When tetragonal Al1 Cu2 Pt1 (No. 123) is calculated with r2SCAN, the length of lattice vector a is 3.674 Å, the c lattice constant is 3.847 Å, the calculated density is 11.17 g cm⁻³ and the mean nearest-neighbor separation is 2.598 Å.
When monoclinic ordered InAs0.5Sb0.5 (No. 8) is calculated with r2SCAN, the length of lattice vector a is 14.84 Å, the unit-cell parameter b is 4.479 Å, the c lattice constant is 7.763 Å, the calculated density is 5.575 g cm⁻³, the mean nearest-neighbor separation is 2.696 Å and the ∠(a, c) of the conventional cell is 100.1 °.
We ran r2SCAN on rhombohedral Au2 In3 Sn1 (No. 160) and found that its length of lattice vector a is 4.662 Å, its c lattice constant is 22.99 Å, its calculated density is 9.866 g cm⁻³ and its mean nearest-neighbor separation is 2.847 Å.
We ran r2SCAN on orthorhombic ordered In0.25Ga0.25Al0.5Sb (No. 38) and found that its length of lattice vector a is 4.426 Å, its unit-cell parameter b is 8.865 Å, its c lattice constant is 12.51 Å, its calculated density is 4.908 g cm⁻³, its mean nearest-neighbor separation is 2.685 Å and its average distance between Al and its 4 nearest neighbours is 2.684 Å.
When cubic perovskite CsHgF3 (Pm-3m) (-2.4% biaxial strain in the (111) plane) is calculated with r2SCAN, the length of lattice vector a is 4.574 Å, the calculated density is 6.789 g cm⁻³, the mean nearest-neighbor separation is 2.464 Å, the shortest center-to-vertex distance in the Cs coordination polyhedron is 3.173 Å, the d_max from Cs to its first coordination shell is 3.295 Å and the lattice strain perpendicular to the (111) planes is 3.205 %. As measured, unstrained CsHgF3 (cubic perovskite, Pm-3m) has a = 4.57 Å.
When trigonal Hf1 N3 Ti1 V1 (No. 156) (-1.6% (0001) biaxial strain) is calculated with r2SCAN, the length of lattice vector a is 3.017 Å, the c lattice constant is 7.435 Å, the calculated density is 9.046 g cm⁻³, the mean nearest-neighbor separation is 2.119 Å, the shortest center-to-vertex distance in the Hf coordination polyhedron is 2.186 Å and the d_max from Hf to its first coordination shell is 2.207 Å.
We ran r2SCAN on BaAuO2 (P63/mmc) and found that its length of lattice vector a is 4.224 Å, its c lattice constant is 12.04 Å, its calculated density is 6.539 g cm⁻³, its mean nearest-neighbor separation is 2.102 Å, its shortest center-to-vertex distance in the Au coordination polyhedron is 1.911 Å and its d_max from Au to its first coordination shell is 1.911 Å.
When triclinic Hg2 Mg4 S3 Te3 (No. 1) is calculated with r2SCAN, the length of lattice vector a is 7.485 Å, the unit-cell parameter b is 7.492 Å, the c lattice constant is 7.508 Å, the calculated density is 4.718 g cm⁻³ and the mean nearest-neighbor separation is 2.555 Å.
We ran HSE06 on beta-barium hexafluorozirconate (-1.5% (001) biaxial strain) and found that its length of lattice vector a is 7.555 Å, its unit-cell parameter b is 11.21 Å, its c lattice constant is 5.658 Å, its calculated density is 4.747 g cm⁻³, its mean nearest-neighbor separation is 2.151 Å and its shortest center-to-vertex distance in the Zr coordination polyhedron is 2.033 Å. In the lab, BaZrF6 (Cmme) shows a = 7.681, b = 11.357, c = 5.511 Å (293 K, X-ray diffraction, on the paper's own axes).
We ran PBEsol on orthorhombic Nd1 Pt3 Rh2 (No. 65) and found that its length of lattice vector a is 5.239 Å, its unit-cell parameter b is 9.204 Å, its c lattice constant is 4.325 Å, its calculated density is 14.89 g cm⁻³, its mean nearest-neighbor separation is 2.699 Å and its average distance between Nd and its 18 nearest neighbours is 3.290 Å.
When cubic Be3 Se4 Zn1 (No. 215) (at 7.5 GPa) is calculated with HSE06, the length of lattice vector a is 5.144 Å, the calculated density is 4.981 g cm⁻³, the mean nearest-neighbor separation is 2.210 Å, the shortest center-to-vertex distance in the Se coordination polyhedron is 2.191 Å, the d_max from Se to its first coordination shell is 2.347 Å and the (V − V0)/V0 is -8.045 %.
When rhombohedral Bi1 Li2 Nb1 O6 (No. 148) is calculated with HSE06, the length of lattice vector a is 5.190 Å, the c lattice constant is 14.18 Å, the calculated density is 6.202 g cm⁻³ and the mean nearest-neighbor separation is 1.967 Å.
We ran HSE06 on monoclinic Br1 Cl2 H1 Rb4 (No. 10) (-0.5% axial strain in the [100] direction) and found that its length of lattice vector a is 8.091 Å, its unit-cell parameter b is 4.706 Å, its c lattice constant is 8.164 Å, its calculated density is 2.796 g cm⁻³, its mean nearest-neighbor separation is 3.280 Å and its shortest center-to-vertex distance in the Cl coordination polyhedron is 3.267 Å.
When tetragonal As1 Ge1 Ru2 Sr1 (No. 107) is calculated with r2SCAN, the length of lattice vector a is 4.252 Å, the c lattice constant is 10.63 Å, the calculated density is 7.556 g cm⁻³ and the mean nearest-neighbor separation is 2.608 Å.
When hexagonal Ta1 Ti5 (No. 189) is calculated with PBEsol, the length of lattice vector a is 5.017 Å, the c lattice constant is 4.662 Å, the calculated density is 6.868 g cm⁻³ and the mean nearest-neighbor separation is 2.867 Å.
When B1 quicklime is calculated with r2SCAN, the length of lattice vector a is 4.795 Å, the calculated density is 3.379 g cm⁻³, the mean nearest-neighbor separation is 2.397 Å and the average distance between Ca and its 6 nearest neighbours is 2.397 Å. When CaO (Fm-3m) is measured, a = 4.818 Å (B1, 298 K, recovered after high-pressure laser heating, powder XRD) and the density is 3.32 g/cm³ (lime, cubic).
When In2BP3 (I-4m2) (+3% uniaxial strain along [001]) is calculated with r2SCAN, the length of lattice vector a is 3.734 Å, the c lattice constant is 17.73 Å, the calculated density is 4.478 g cm⁻³, the mean nearest-neighbor separation is 2.325 Å, the shortest center-to-vertex distance in the P coordination polyhedron is 2.150 Å and the d_max from P to its first coordination shell is 2.500 Å.
We ran r2SCAN on tetragonal ordered Hf1.5Ti0.5Rh (No. 99) and found that its length of lattice vector a is 3.196 Å, its c lattice constant is 10.42 Å, its calculated density is 12.31 g cm⁻³, its mean nearest-neighbor separation is 2.779 Å, its shortest center-to-vertex distance in the Ti coordination polyhedron is 2.715 Å and its d_max from Ti to its first coordination shell is 3.499 Å.
We ran HSE06 on chalcostibite copper antimony disulfide (-2.4% axial strain in the [010] direction) and found that its length of lattice vector a is 6.086 Å, its unit-cell parameter b is 3.715 Å, its c lattice constant is 14.74 Å, its calculated density is 4.971 g cm⁻³, its mean nearest-neighbor separation is 2.345 Å and its shortest center-to-vertex distance in the Cu coordination polyhedron is 2.314 Å. Measurements on CuSbS2 (Pnma) find a = 6.016, b = 3.797, c = 14.499 Å (powder XRD, on the paper's own axes). Measurements on unstrained CuSbS2 (chalcostibite, Pnma) find a density of 4.95 g/cm³ (natural mineral).
When tetragonal Ga1 Hf1 Sc2 (No. 123) is calculated with r2SCAN, the length of lattice vector a is 3.231 Å, the c lattice constant is 8.038 Å, the calculated density is 6.692 g cm⁻³ and the mean nearest-neighbor separation is 2.981 Å.
When hexagonal Au1 Na1 Te1 (No. 186) is calculated with PBEsol, the length of lattice vector a is 4.629 Å, the c lattice constant is 8.381 Å, the calculated density is 7.423 g cm⁻³ and the mean nearest-neighbor separation is 2.892 Å.
When monoclinic Ag2 Se3 Si1 (No. 14) (-2.4% axial strain in the [010] direction) is calculated with HSE06, the length of lattice vector a is 7.011 Å, the unit-cell parameter b is 6.834 Å, the c lattice constant is 14.06 Å, the calculated density is 5.366 g cm⁻³, the mean nearest-neighbor separation is 2.399 Å and the shortest center-to-vertex distance in the Si coordination polyhedron is 2.242 Å.
We ran r2SCAN+rVV10 on monoclinic Ir1 Mn1 Te4 (No. 10) and found that its length of lattice vector a is 5.601 Å, its unit-cell parameter b is 3.974 Å, its c lattice constant is 6.833 Å, its calculated density is 8.270 g cm⁻³, its mean nearest-neighbor separation is 2.666 Å and its ∠(a, c) of the conventional cell is 90.44 °.
We ran r2SCAN on trigonal Cd2 Hg1 S6 Zn3 (No. 156) and found that its length of lattice vector a is 3.968 Å, its c lattice constant is 19.75 Å, its calculated density is 5.018 g cm⁻³, its mean nearest-neighbor separation is 2.397 Å, its shortest center-to-vertex distance in the Zn coordination polyhedron is 2.316 Å and its d_max from Zn to its first coordination shell is 2.397 Å.
We ran PBEsol on hcp cobalt and found that its length of lattice vector a is 2.458 Å, its c lattice constant is 3.966 Å, its calculated density is 9.435 g cm⁻³, its mean nearest-neighbor separation is 2.438 Å, its shortest center-to-vertex distance in the Co coordination polyhedron is 2.438 Å and its d_max from Co to its first coordination shell is 2.458 Å. In the lab, Co (P63/mmc) shows a = 2.507, c = 4.069 Å (ε (hexagonal)) and a density of 8.9 g/cm³ (α, hcp, 293 K).
When rhombohedral Ag2 Cl6 In1 Na1 (No. 146) (-3% (0001) biaxial strain) is calculated with r2SCAN, the length of lattice vector a is 6.605 Å, the c lattice constant is 18.90 Å, the calculated density is 3.952 g cm⁻³, the mean nearest-neighbor separation is 2.573 Å, the shortest center-to-vertex distance in the Cl coordination polyhedron is 2.523 Å and the d_max from Cl to its first coordination shell is 2.883 Å.
When orthorhombic ordered Ge0.25Si0.75O2 (No. 47) is calculated with r2SCAN, the length of lattice vector a is 2.719 Å, the unit-cell parameter b is 5.989 Å, the c lattice constant is 6.018 Å, the calculated density is 4.827 g cm⁻³ and the mean nearest-neighbor separation is 1.780 Å.
When trigonal As1 Ga3 Sb2 (No. 156) (at 6 GPa) is calculated with r2SCAN, the length of lattice vector a is 4.112 Å, the c lattice constant is 10.09 Å, the calculated density is 5.931 g cm⁻³, the mean nearest-neighbor separation is 2.484 Å, the shortest center-to-vertex distance in the As coordination polyhedron is 2.396 Å and the d_max from As to its first coordination shell is 2.477 Å.
When Sc2RuCo3 (R-3m) is calculated with r2SCAN, the length of lattice vector a is 4.951 Å, the c lattice constant is 12.29 Å, the calculated density is 7.021 g cm⁻³ and the mean nearest-neighbor separation is 2.622 Å.
We ran r2SCAN on rhombohedral ordered Sc0.2Al0.4Ga0.4N (No. 160) and found that its length of lattice vector a is 3.190 Å, its c lattice constant is 39.42 Å, its calculated density is 4.423 g cm⁻³ and its mean nearest-neighbor separation is 1.932 Å.
We ran r2SCAN+rVV10 on AlBN2 (Pm) (-0.75% biaxial strain in the (100) plane) and found that its length of lattice vector a is 3.122 Å, its unit-cell parameter b is 2.762 Å, its c lattice constant is 4.390 Å, its calculated density is 2.939 g cm⁻³, its mean nearest-neighbor separation is 1.526 Å and its shortest center-to-vertex distance in the N coordination polyhedron is 1.371 Å.
We ran r2SCAN on tetragonal As1 Ba1 Ge1 Rh2 (No. 107) (-1.5% (001) biaxial strain) and found that its length of lattice vector a is 4.034 Å, its c lattice constant is 13.12 Å, its calculated density is 7.633 g cm⁻³, its mean nearest-neighbor separation is 2.622 Å, its shortest center-to-vertex distance in the Ba coordination polyhedron is 3.425 Å and its d_max from Ba to its first coordination shell is 4.034 Å.